Computed values

formula & space group & method & remark & result & observed \\
\hline
Al9BaFe2 & P6/mmm, hexagonal & r²SCAN & - & largest atomic magnetic moment 1.19 Bohr magnetons; magnetisation μ_0M 0.00 T; magnitude of the spin polarisation P at the Fermi energy 0.0 %; energy change from FM to the most stable non-FM ordering -29 meV per magnetic atom & - \\
Be3Ni2Zr & P6/mmm, hexagonal & r²SCAN & the magnetic order is undecided & largest atomic magnetic moment 0.09 Bohr magnetons; magnetisation μ_0M 0.06 T; magnitude of the spin polarisation P at the Fermi energy 17 %; energy change from FM to the most stable non-FM ordering 2 meV per magnetic atom & - \\
CrO6SbSr2 & R-3, rhombohedral & r²SCAN & the magnetic order is undecided & largest atomic magnetic moment 2.41 Bohr magnetons; magnetisation μ_0M 0.00 T; energy change from FM to the most stable non-FM ordering -0.4 meV per magnetic atom & CrO6SbSr2 (P-1): ordered moment 2.368 μB (for Cr, 2 K, neutron powder diffraction) \\
Fe2Co2BeB4 & Immm & r²SCAN & - & largest atomic magnetic moment 2.21 Bohr magnetons; magnetisation μ_0M 0.00 T; magnitude of the spin polarisation P at the Fermi energy 0.0 %; energy change from FM to the most stable non-FM ordering -50.4 meV per magnetic atom & - \\
GeMoTi6 & I4/mmm, tetragonal & r²SCAN & - & largest atomic magnetic moment 1.01 Bohr magnetons; magnetisation μ_0M 0.48 T; magnitude of the spin polarisation P at the Fermi energy 3 %; energy change from FM to the most stable non-FM ordering 24.9 meV per magnetic atom & - \\
As3SrY3 & P4/mmm, tetragonal & r2SCAN+rVV10 & - & largest atomic magnetic moment 0.04 Bohr magnetons; magnetisation μ_0M 0.03 T; magnitude of the spin polarisation P at the Fermi energy 47 %; energy change from FM to the most stable non-FM ordering 36 meV per magnetic atom & - \\
FeO4RhSr2 & I4/mmm, tetragonal & r²SCAN & - & largest atomic magnetic moment 3.41 Bohr magnetons; magnetisation μ_0M 0.54 T; magnitude of the spin polarisation P at the Fermi energy 90 %; energy change from FM to the most stable non-FM ordering 18 meV per magnetic atom & - \\
HfInS2 & P63/mmc, hexagonal & r²SCAN & the magnetic order is undecided & largest atomic magnetic moment 0.18 Bohr magnetons; magnetisation μ_0M 0.00 T; magnitude of the spin polarisation P at the Fermi energy 0.0 %; energy change from FM to the most stable non-FM ordering -1 meV per magnetic atom & - \\
FeRuOs4 & P-6m2 & r²SCAN & - & largest atomic magnetic moment 2.74 Bohr magnetons; magnetisation μ_0M 0.00 T; magnitude of the spin polarisation P at the Fermi energy 0.0 %; energy change from FM to the most stable non-FM ordering -158 meV per magnetic atom & - \\
AcH3Li & Pm-3m, cubic & r²SCAN & - & largest atomic magnetic moment 0.06 Bohr magnetons; magnetisation μ_0M 0.05 T; magnitude of the spin polarisation P at the Fermi energy 0.0 %; energy change from FM to the most stable non-FM ordering 4.1 meV per magnetic atom & - \\
Be2CuTi & R-3m, rhombohedral & r²SCAN & - & largest atomic magnetic moment 0.80 Bohr magnetons; magnetisation μ_0M 0.24 T; magnitude of the spin polarisation P at the Fermi energy 10 %; energy change from FM to the most stable non-FM ordering 71.8 meV per magnetic atom & - \\
ScZnZr2 & P4/mmm, tetragonal & r²SCAN & - & largest atomic magnetic moment 0.29 Bohr magnetons; magnetisation μ_0M 0.00 T; magnitude of the spin polarisation P at the Fermi energy 0.0 %; energy change from FM to the most stable non-FM ordering -11.1 meV per magnetic atom & - \\
Li17Si7Sr6 & Fm-3m, cubic & r²SCAN & - & largest atomic magnetic moment 0.30 Bohr magnetons; magnetisation μ_0M 0.02 T; magnitude of the spin polarisation P at the Fermi energy 94 %; energy change from FM to the most stable non-FM ordering 12 meV per magnetic atom & - \\
Li2ReRh3Ru2 & P-6m2, hexagonal & r²SCAN & the magnetic order is undecided & largest atomic magnetic moment 0.34 Bohr magnetons; magnetisation μ_0M 0.05 T; magnitude of the spin polarisation P at the Fermi energy 12 %; energy change from FM to the most stable non-FM ordering 0.0 meV per magnetic atom & - \\
B4Fe4Zn & P-4m2, tetragonal & r²SCAN & - & largest atomic magnetic moment 2.21 Bohr magnetons; magnetisation μ_0M 1.20 T; magnitude of the spin polarisation P at the Fermi energy 20 %; energy change from FM to the most stable non-FM ordering 6 meV per magnetic atom & - \\
AgLi4PaSi3 & Pmm2, orthorhombic & r²SCAN & - & largest atomic magnetic moment 0.71 Bohr magnetons; magnetisation μ_0M 0.00 T; magnitude of the spin polarisation P at the Fermi energy 0.0 %; energy change from FM to the most stable non-FM ordering -29 meV per magnetic atom & - \\
Ir2GaSi & Fm-3m & r²SCAN & - & largest atomic magnetic moment 0.42 Bohr magnetons; magnetisation μ_0M 0.19 T; magnitude of the spin polarisation P at the Fermi energy 58 %; energy change from FM to the most stable non-FM ordering 27 meV per magnetic atom & - \\
BC2Ti3 & R-3m, rhombohedral & r²SCAN & the magnetic order is undecided & largest atomic magnetic moment 0.21 Bohr magnetons; magnetisation μ_0M 0.00 T; magnitude of the spin polarisation P at the Fermi energy 0.0 %; energy change from FM to the most stable non-FM ordering 0.0 meV per magnetic atom & - \\
Cl6Eu2Sn & P-62m, hexagonal & r2SCAN+rVV10 & the magnetic order is undecided & largest atomic magnetic moment 6.87 Bohr magnetons; magnetisation μ_0M 0.75 T; energy change from FM to the most stable non-FM ordering 1 meV per magnetic atom & - \\
Rb6SeI & Amm2 & r²SCAN & - & largest atomic magnetic moment 0.05 Bohr magnetons; magnetisation μ_0M 0.00 T; magnitude of the spin polarisation P at the Fermi energy 0.0 % & - \\
Bi2Ni9S8 & P4/mmm, tetragonal & r2SCAN+rVV10 & the magnetic order is undecided & largest atomic magnetic moment 0.31 Bohr magnetons; magnetisation μ_0M 0.00 T; magnitude of the spin polarisation P at the Fermi energy 0.0 %; energy change from FM to the most stable non-FM ordering -1 meV per magnetic atom & - \\
monoclinic WO2 & P21/c & r2SCAN+U & - & largest atomic magnetic moment 0.70 Bohr magnetons; magnetisation μ_0M 0.00 T; energy change from FM to the most stable non-FM ordering -225 meV per magnetic atom & - \\
C4FeSc3 & Immm, orthorhombic & r²SCAN & - & largest atomic magnetic moment 2.26 Bohr magnetons; magnetisation μ_0M 0.06 T; magnitude of the spin polarisation P at the Fermi energy 5 %; energy change from FM to the most stable non-FM ordering -42 meV per magnetic atom & - \\
NiAs-type MnSe & - & r²SCAN & - & largest atomic magnetic moment 4.33 Bohr magnetons; magnetisation μ_0M 0.00 T; energy change from FM to the most stable non-FM ordering -179 meV per magnetic atom & - \\
BaNb6S8 & P-3, trigonal & r2SCAN+rVV10 & - & largest atomic magnetic moment 0.08 Bohr magnetons; magnetisation μ_0M 0.01 T; magnitude of the spin polarisation P at the Fermi energy 7 %; energy change from FM to the most stable non-FM ordering 19 meV per magnetic atom & - \\
NPtSr & I4/mmm, tetragonal & r²SCAN & - & largest atomic magnetic moment 0.22 Bohr magnetons; magnetisation μ_0M 0.00 T; magnitude of the spin polarisation P at the Fermi energy 0.0 %; energy change from FM to the most stable non-FM ordering -5 meV per magnetic atom & - \\
CuMg2O3 & C2/m, monoclinic & r²SCAN & - & largest atomic magnetic moment 0.59 Bohr magnetons; magnetisation μ_0M 0.00 T; energy change from FM to the most stable non-FM ordering -80 meV per magnetic atom & - \\
AsLiSc & Pnma, orthorhombic & r²SCAN & - & largest atomic magnetic moment 0.44 Bohr magnetons; magnetisation μ_0M 0.19 T; magnitude of the spin polarisation P at the Fermi energy 27 %; energy change from FM to the most stable non-FM ordering 15 meV per magnetic atom & - \\
B4CoMo2 & Immm, orthorhombic & r²SCAN & - & largest atomic magnetic moment 1.76 Bohr magnetons; magnetisation μ_0M 0.00 T; magnitude of the spin polarisation P at the Fermi energy 0.0 %; energy change from FM to the most stable non-FM ordering -159 meV per magnetic atom & - \\
CoH4Th & P21/m, monoclinic & r²SCAN & - & largest atomic magnetic moment 0.85 Bohr magnetons; magnetisation μ_0M 0.00 T; magnitude of the spin polarisation P at the Fermi energy 0.0 %; energy change from FM to the most stable non-FM ordering -35 meV per magnetic atom & - \\
Nb4NiSiSn2 & I4/mcm, tetragonal & r²SCAN & the magnetic order is undecided & largest atomic magnetic moment 0.25 Bohr magnetons; magnetisation μ_0M 0.02 T; magnitude of the spin polarisation P at the Fermi energy 17 %; energy change from FM to the most stable non-FM ordering 1 meV per magnetic atom & - \\
antiperovskite InNTi3 & - & r²SCAN & - & largest atomic magnetic moment 0.38 Bohr magnetons; magnetisation μ_0M 0.00 T; magnitude of the spin polarisation P at the Fermi energy 0.0 %; energy change from FM to the most stable non-FM ordering -8 meV per magnetic atom & - \\